{"compound": "Ca2HfIr3", "space_group": "P6_3/mmc, no. 194", "method": "DFT-PBEsol", "ΔE_f [eV per atom]": -0.57}
{"compound": "MgSb2", "space_group": "Cmce, no. 64", "method": "DFT-HSE06", "remark": "doubtful: it includes the strain energy of another functional's geometry", "ΔE_f [eV per atom]": -0.19}
{"compound": "Ca2AlF8", "space_group": "C2/m", "method": "DFT-HSE06", "remark": "doubtful: it includes the strain energy of another functional's geometry", "ΔE_f [eV per atom]": -3.41}
{"compound": "Mg3SSe2SnTe", "space_group": "Cm, no. 8", "method": "optB86b-vdW", "remark": "doubtful: it includes the strain energy of another functional's geometry", "ΔE_f [eV per atom]": -1.01}
{"compound": "CdMgPd9Ta", "space_group": "I4/mmm, no. 139", "method": "DFT-r2SCAN", "ΔE_f [eV per atom]": -0.46}
{"compound": "InS4Tl5", "space_group": "C2/m, no. 12", "method": "r²SCAN+rVV10", "ΔE_f [eV per atom]": -0.55}
{"compound": "alpha-Cu4Ti", "method": "WC", "remark": "doubtful: it includes the strain energy of another functional's geometry", "ΔE_f [eV per atom]": -0.09, "measured": "Cu4Ti (Pnma): formation enthalpy = -0.05731 eV/atom (calorimetry)"}
{"compound": "BiIn3Sb2Te9", "space_group": "Cm, no. 8", "system": "2D slab, 1 layer", "method": "rev-vdW-DF2", "remark": "doubtful: it includes the strain energy of another functional's geometry", "ΔE_f [eV per atom]": -0.12}
{"compound": "Al8CuIrNi4Pt2", "space_group": "C2/m, no. 12", "method": "mBEEF", "remark": "doubtful: it includes the strain energy of another functional's geometry", "ΔE_f [eV per atom]": -0.86}
{"compound": "La3RhAl3Sn2", "space_group": "P-62m", "method": "DFT-HSE06", "remark": "doubtful: it includes the strain energy of another functional's geometry", "ΔE_f [eV per atom]": -0.85}
{"compound": "C8HfMo2TaZr4", "space_group": "C2/m, no. 12", "method": "rMS-RPBEl", "remark": "doubtful: it includes the strain energy of another functional's geometry", "ΔE_f [eV per atom]": -0.66}
{"compound": "Ag2AlGaTe4", "space_group": "Pc", "method": "DFT-r2SCAN", "ΔE_f [eV per atom]": -0.32}
{"compound": "Fr2TlAlF6", "space_group": "Fm-3m", "method": "DFT-PBEsol", "ΔE_f [eV per atom]": -2.91}
{"compound": "ScSeTe", "space_group": "Cmcm, no. 63", "method": "DFT-PBEsol", "ΔE_f [eV per atom]": -1.24}
{"compound": "RuSe2", "space_group": "C2/m", "system": "sheet, 1 layer", "method": "SevenNet-0 (machine-learned potential)", "remark": "doubtful: it includes the strain energy of another functional's geometry", "ΔE_f [eV per atom]": -0.33}
{"compound": "Cs2GeI4", "space_group": "I4/mmm", "method": "DFT (LDA)", "remark": "doubtful: it includes the strain energy of another functional's geometry", "ΔE_f [eV per atom]": -1.50}